Calculated properties

We ran BEEF-vdW on CaPtO3 (Cmcm) and found that its bulk modulus B is 136 GPa.
When normal spinel MgAl2O4 is calculated with PET-OMAD, Reuss's bound at 300 K, on a structure that the potential relaxed and DFT didn't, the bulk modulus B is 178 GPa. Experiment gives MgAl2O4 (Fd-3m) a bulk modulus of 195 GPa (spinel, isothermal).
When Ti2GeC MAX phase (P63/mmc) is calculated with GGA-PBE, the bulk modulus B is 155 GPa. Experimentally, Ti2GeC (P63/mmc) has a bulk modulus of 211 GPa (MAX phase).
We ran vdW-DF2 on cubic Bi12GeO20 (I23) and found that its bulk modulus B is 49 GPa. Experiment gives it a bulk modulus of 63 GPa (powder, synchrotron X-ray diffraction under pressure).
When CaGeO3 perovskite (Pnma) is calculated with revTPSS, the bulk modulus B is 185 GPa. In the lab, it shows a bulk modulus of 194 GPa (orthorhombic perovskite, single crystal, high-pressure single-crystal X-ray diffraction).
When epsilon-FeSi (P2_13) is calculated with optB88-vdW, the bulk modulus B is 207 GPa. As measured, it has a bulk modulus of 160 GPa (B20, powder, neutron diffraction).
When CdI2-type CoBr2 is calculated with GGA-PBEsol, the bulk modulus B is 15 GPa. In experiments on it, the bulk modulus is 24.9 GPa.
When orthorhombic Sb2S3 is calculated with LDA, Reuss's bound, as under hydrostatic pressure, the bulk modulus B is 35 GPa. In experiments on Sb2S3 (Pnma), the bulk modulus is 27.2 GPa (300 K, synchrotron powder XRD).